Computed values

compound; space group; case; method; remark; result; measured
holmium bismuthide; Fm-3m; -; GGA-PBE; -; "near-Fermi-level density of states (DOS, window half-width ≈ 0.2 eV) 7.411 states/eV per atom; ⟨vF⟩ 0.347 10⁵ m/s; spin polarisation of the electronic states near the Fermi level -97.60 %; largest atomic spin magnetic moment 3.793 μ_B"; ordered moment = 10.3 μB (tetragonally distorted rock-salt, antiferromagnetic, single crystal, for Ho, single-crystal neutron diffraction refinement)
B2 cobalt aluminide; Pm-3m; (110) surface plane, film 16.2 angstroms in thickness; GGA-PBE; -; near-Fermi-level density of states (DOS, window half-width ≈ 0.2 eV) 0.489 states/eV per atom; -
Zr2TaC2N; I4/mmm; (001) surface, 13.7 Å film; r²SCAN; -; near-Fermi-level density of states (DOS, window half-width ≈ 0.2 eV) 0.328 states/eV per atom; -
InPt2As; Pmn21; (100) surface plane, film 5.5 angstroms in thickness; LDA; -; near-Fermi-level density of states (DOS, window half-width ≈ 0.2 eV) 0.501 states/eV per atom; -
aluminum; -; film, in (111) orientation,, thickness ≈ 9 Å, In substituted for the outermost Al; PBEsol+SOC; doubtful; near-Fermi-level density of states (DOS, window half-width ≈ 0.2 eV) 0.366 states/eV per atom; -
V2ZrCN2; P3m1; -; r²SCAN; -; near-Fermi-level density of states (DOS, window half-width ≈ 0.2 eV) 0.628 states/eV per atom; -
FeCoPd2; Pmmm; (110) surface, 8.7 Å film; LDA; -; "near-Fermi-level density of states (DOS, window half-width ≈ 0.2 eV) 1.113 states/eV per atom; spin polarisation of the electronic states near the Fermi level -73.86 %; largest atomic spin magnetic moment 2.988 μ_B"; -
TaWN2; P3m1; (11-20) surface, 6.1 Å film; GGA-PBEsol; -; near-Fermi-level density of states (DOS, window half-width ≈ 0.2 eV) 0.362 states/eV per atom; -
orthorhombic nickel germanide; -; (100) surface plane, film 7.9 angstroms in thickness; GGA-PBEsol; -; near-Fermi-level density of states (DOS, window half-width ≈ 0.2 eV) 0.565 states/eV per atom; -
NiRuGe2; P21; -; AM05; doubtful; near-Fermi-level density of states (DOS, window half-width ≈ 0.2 eV) 0.206 states/eV per atom; -
AgNiIn; I4mm; (100) surface, 4.7 Å film; r²SCAN; doubtful; near-Fermi-level density of states (DOS, window half-width ≈ 0.2 eV) 0.728 states/eV per atom; -
SnCu2Au; Cmcm; -; GGA-PBEsol; -; near-Fermi-level density of states (DOS, window half-width ≈ 0.2 eV) 0.275 states/eV per atom; -
hcp cobalt; P63/mmc; (0001) surface plane, film 8.0 angstroms in thickness; GGA-PBE; -; "near-Fermi-level density of states (DOS, window half-width ≈ 0.2 eV) 0.746 states/eV per atom; spin polarisation of the electronic states near the Fermi level -60.12 %; largest atomic spin magnetic moment 1.820 μ_B"; -
palladium; Fm-3m; -; r²SCAN; -; "near-Fermi-level density of states (DOS, window half-width ≈ 0.2 eV) 1.982 states/eV per atom; ⟨vF⟩ 3.019 10⁵ m/s"; -
NbTaC2; P-6m2; (11-20) surface plane, film 5.5 angstroms in thickness; GGA-PBE; -; near-Fermi-level density of states (DOS, window half-width ≈ 0.2 eV) 0.256 states/eV per atom; -
tetrataenite (FeNi); -; (110) surface plane, film 8.7 angstroms in thickness; GGA-PBEsol; -; "near-Fermi-level density of states (DOS, window half-width ≈ 0.2 eV) 0.875 states/eV per atom; spin polarisation of the electronic states near the Fermi level -58.57 %; largest atomic spin magnetic moment 2.902 μ_B"; -